According to GGA-PBE, SnSiC2 (P3m1) (+1.2% biaxial strain parallel to (0001)) has a lattice constant a of 3.389 Å, a lattice constant c of 16.47 Å, a density of 5.194 g/cm³, a mean distance to the nearest neighbour of 2.001 Å, a shortest distance from Si to its first shell of neighbours of 1.868 Å and a longest distance from Si to its first shell of neighbours of 2.044 Å.

According to PW91, Pd3Cu3Sn2 (R-3m) has an energy of formation of -0.22 eV/atom.

According to r²SCAN, SiGe (R3m) has a lattice constant a of 3.924 Å, a lattice constant c of 67.25 Å, a density of 3.916 g/cm³ and a mean distance to the nearest neighbour of 2.390 Å.

According to DFT-LDA, Mn2FeSb (F-43m) (remark: doubtful: it includes the strain energy of another functional's geometry) has an energy of formation of 0.13 eV/atom.

According to PBE+D3(BJ), TaHfS2Se2 (Pm) (+1.5% biaxial strain parallel to (100)) has a density of states within about 0.2 eV of the Fermi level of 0.367 states/eV per atom, an energy relative to the unstrained cell of 4.883 meV/atom and a mean in-plane stress, positive in tension of 2.450 GPa.

Measurements on unstrained SnSe (orthorhombic GeS type, Pnma) find a band gap of 0.9 eV. At the HSE level, rock-salt stannous selenide (Fm-3m) (-0.8% biaxial strain parallel to (001)) shows a calculated band gap of 0.27 eV.

At the PET-OMAD-S (machine-learned potential) level, CdPbSSe (R3m) (+1% biaxial strain in the (10-10) plane) shows a volume of 24.1 Å³/atom.

At the rev-vdW-DF2 level, Pb2Si4C3Ge3 (P3m1) (at p = 0.5 GPa) shows a volume of 17.9 Å³/atom.

At the GGA-PBE level, GeSi3O8 (C2/m) (-1% biaxial strain parallel to (100)) shows a hole mass (harmonic mean over directions) of 1.298 m_e.

At the DFT-LDA level, NbTi3C4 (P-43m) (under uniaxial strain of +2% in the [110] direction, other dimensions fixed) shows a density of states within about 0.2 eV of the Fermi level of 0.417 states/eV per atom, an energy relative to the unstrained cell of 4.152 meV/atom and a uniaxial stress, positive in tension of 5.121 GPa.

According to SevenNet-0 (machine-learned potential), PdPtFeCr (Pmm2) has a highest zone-centre vibration of the computed cell of 197.4 cm⁻¹.

According to r²SCAN+rVV10, MoWSSe3 (P3m1) (remark: doubtful: it includes the strain energy of another functional's geometry) has an energy of formation of -0.74 eV/atom.

At the GGA-PBEsol level, Sr3Ge2As4 (P2_1/c) (-2% biaxial strain parallel to (001)) shows a longest distance from Sr to its first shell of neighbours of 3.583 Å and a strain normal to the (001) plane of 1.684 %.

At the GGA-PBEsol level, Hf2ZrTiO8 (C222) (+0.5% biaxial strain in the (001) plane) shows a mean electron mass of 0.86 m_e.

At the DFT-LDA level, tetragonal hafnium(IV) oxide (-3.6% biaxial strain parallel to (100)) shows an energy relative to the unstrained cell of 32.58 meV/atom and a mean in-plane stress, positive in tension of -14.54 GPa.

At the PBE+D3(BJ) level, platinum dibismuthide (I4/mmm) ((001) in-plane biaxial strain of +2%, no out-of-plane cell relaxation) shows a density of states within about 0.2 eV of the Fermi level of 0.467 states/eV per atom, an energy relative to the unstrained cell of 10.25 meV/atom and a mean in-plane stress, positive in tension of 3.111 GPa.

According to GGA-PBEsol, RuHfPb2O6 (Fm-3m) (under uniaxial strain of +2.25% in the [110] direction, other dimensions fixed) has a density of states within about 0.2 eV of the Fermi level of 0.301 states/eV per atom, a spin polarisation near the Fermi level of -81.82 %, a largest spin moment on one atom of 1.362 μB, an energy relative to the unstrained cell of 5.184 meV/atom and a uniaxial stress, positive in tension of 5.861 GPa.

According to GGA-PBEsol, a free-standing 2D crystal of carbon (ε_biax = +3.2% in plane) (remark: doubtful) has a work function of 4.57 eV.

According to GGA-PBE, AlGaInSb3 (Cm) (remark: doubtful: it includes the strain energy of another functional's geometry) has an energy of formation of -0.13 eV/atom.

According to GGA-PBEsol, Bi4Mn2AlCa (Pmm2) has a volume of 24.7 Å³/atom.

According to PET-OMAD-S (machine-learned potential), AlGa2N3 (P3m1) (P3m1 chemical order, 17% hetero-pairs) has a volume of 11.1 Å³/atom.

According to HSE06@PBE, yttrium metaborate (Ibam) (-1.2% biaxial strain parallel to (100)) has a calculated smallest direct gap of 7.372 eV.

According to PET-OMat-S (machine-learned potential), Sn6WTi (C2/m) (remark: without LO-TO splitting) has a top optical phonon of 180 cm-1.

At the r²SCAN level, W2HfCN2 (P3m1) (remark: doubtful) shows a longest distance from Hf to its first shell of neighbours of 2.239 Å.

At the SCAN level, cubic cesium cadmium tribromide shows a mean electron mass of 0.19 m_e.

When PtGe (Pnma) is measured, the formation enthalpy is -90.79 kJ/mol (direct synthesis calorimetry). According to GGA-PBE, platinum monogermanide (P6_3mc) has an energy of formation of -0.20 eV/atom.

Experiment gives Cu2MgSnSe4 (I-42m) a density of 5.197 g/cm³ (tetragonal, polycrystal, calculated from X-ray cell) and a = 5.721, c = 11.435 Å (tetragonal). According to GGA-PBEsol, Cu2MgSnSe4 (I-42m) has a density of 5.153 g/cm³, a mean distance to the nearest neighbour of 2.440 Å, a lattice constant a of 5.771 Å, a lattice constant c of 11.34 Å and a mean distance from the Mg site to its 4 nearest neighbours of 2.584 Å.

According to GGA-PBEsol, Pt2NbTe6 (C2/m) has a volume of 25.5 Å³/atom.

According to rev-vdW-DF2, In2B3N5 (Fmm2) has a lattice constant a of 6.301 Å, a lattice constant b of 14.25 Å, a lattice constant c of 5.138 Å, a density of 4.781 g/cm³, a mean distance to the nearest neighbour of 1.574 Å and a shortest distance from In to its first shell of neighbours of 1.980 Å.

According to HSE06@PBE, PbHg4S5 (Imm2) (+2% biaxial strain in the (100) plane) has a calculated smallest direct gap of 1.448 eV.

At the Stillinger-Weber (force field) level, Hg2SSe (P3m1) shows a lowest optical phonon at the zone centre (negative if imaginary) of 33.90 cm⁻¹.

At the GGA-PBEsol level, HfVN2F2 (Pm) shows a density of states within about 0.2 eV of the Fermi level of 0.426 states/eV per atom, a spin polarisation near the Fermi level of 99.92 % and a largest spin moment on one atom of 0.764 μB.